DFT results

r2SCAN predicts that Ca2PdAuN in P4/mmm has an atomic volume of 19 Å3/atom. r2SCAN gives Mn2Hf3Si3 in Cmcm, no. 63 an atomic volume of 16 Å3/atom. r2SCAN predicts that YP5O14 in C2/c has an atomic volume of 13 Å3/atom. Measurements on YP5O14 (Pnma) find a volume of 12.38 Å³/atom (296 K, diffraction). r2SCAN gives Cs3VO4 in Pnma an atomic volume of 23 Å3/atom. r2SCAN gives Sr3Ag3In in C2/m an atomic volume of 30 Å3/atom. r2SCAN gives Pb3Cs4F10 in I4/mmm, no. 139 an atomic volume of 23 Å3/atom. r²SCAN+rVV10 predicts that AlFrBr4 in Pnma, no. 62 has an atomic volume of 37 Å3/atom. r²SCAN+rVV10 gives Hf2Te3S in C2/m, no. 12 an atomic volume of 30 Å3/atom. r2SCAN gives In3Pt2PdY3 in P-62m, no. 189 an atomic volume of 22 Å3/atom. r2SCAN gives Eu6ReO12 in R-3 an atomic volume of 15 Å3/atom. r²SCAN+U predicts that CrCuO3 in P-1, no. 2 has an atomic volume of 10 Å3/atom. r²SCAN+rVV10 gives C9H14O4S in P-1, no. 2 an atomic volume of 9 Å3/atom. r2SCAN predicts that Ir2FeSr2 in Immm, no. 71 has an atomic volume of 22 Å3/atom. r2SCAN predicts that SnPd2Ba in P63/mmc, no. 194 has an atomic volume of 26 Å3/atom. r2SCAN gives Rh2BaP2 in C2/c, no. 15 an atomic volume of 20 Å3/atom. r2SCAN gives Pd2BaH4 in I41/a, no. 88 an atomic volume of 13 Å3/atom. r2SCAN gives NaNbN2 in R-3m an atomic volume of 12 Å3/atom. r2SCAN gives PtSc6Se3S2 in C2/m an atomic volume of 20 Å3/atom. r2SCAN predicts that HfSiP in P4/nmm, no. 129 has an atomic volume of 17 Å3/atom. r²SCAN+U+rVV10 predicts that VNaBr4 in P-1, no. 2 has an atomic volume of 27 Å3/atom. r2SCAN predicts that AlAuCuHf in F-43m, no. 216 has an atomic volume of 16 Å3/atom. r²SCAN+rVV10 gives Cd4HgPo5 in R3m, no. 160 an atomic volume of 38 Å3/atom. r²SCAN+U gives Ti3YBa2O8 in P4/mmm, no. 123 an atomic volume of 13 Å3/atom. r2SCAN predicts that LiGaSi in F-43m has an atomic volume of 16 Å3/atom. When LiGaSi (F-43m) is measured, the volume is 18.83 Å³/atom (diffraction).